Zr5GaSn3 (P63/mcm): theory against experiment

Volume. Calculations give 20.72 Å³/atom with GGA-PBEsol, 20.3 Å³/atom with DFT-LDA, 21.44 Å³/atom with r2SCAN meta-GGA and 21.46 Å³/atom with PET-MAD-S 1.6 (machine-learned potential). Measurements give 21.21 Å³/atom (diffraction).

Lattice constant a. Calculations give 8.695 Å with r2SCAN meta-GGA. Experiment gives 8.66 Å (powder, X-ray diffraction).

Lattice constant c. Calculations give 5.889 Å with r2SCAN meta-GGA. In the lab it is 5.879 Å (diffraction).